Simulation summary

When KNaBa2Br6 in R3 (under biaxial strain of +1.5% in the (0001) plane) is calculated with r2SCAN+SOC, the computed smallest direct gap is 4.931 eV. When BiSeBr in P21/m is calculated with r2SCAN-L, the computed smallest direct gap is 1.854 eV. When BiSeBr (Pnma) is measured, the smallest direct gap is 1.54 eV (film, room-temperature photoluminescence peak). When BaMgZrSe4 in P4/nbm is calculated with HSE06, the computed smallest direct gap is 3.322 eV. When KCaI2Br in P1 (under biaxial strain of +1% in the (001) plane) is calculated with HSE06, the computed smallest direct gap is 5.057 eV. We ran HSE06+D3(BJ) on ZnIn2GeO6 in P-3m1 (at the lattice parameters of ZnGa2GeO6) and found that its computed smallest direct gap is 1.313 eV. We ran PBEsol on alpha-CdSO4 and found that its computed smallest direct gap is 3.478 eV. We ran TPSSh on KRbTl2O2 in Cm and found that its computed smallest direct gap is 2.397 eV. When Mg2Cd2ZnTe5 in R3m is calculated with HSE06, the computed smallest direct gap is 1.984 eV.